Cu2S [Pn-3m], -1.5% biaxial strain in the (001) plane; LDA; volume per atom: 19 A^3/atom [measured: unstrained Cu2S (P43212): volume = 15.02 Å³/atom (diffraction)]
Mn₂IrCoGe₂ [No. 187], (0001) plane strained biaxially by -2%; MACE-MPA-0 (machine-learned potential); volume per atom: 13 A^3/atom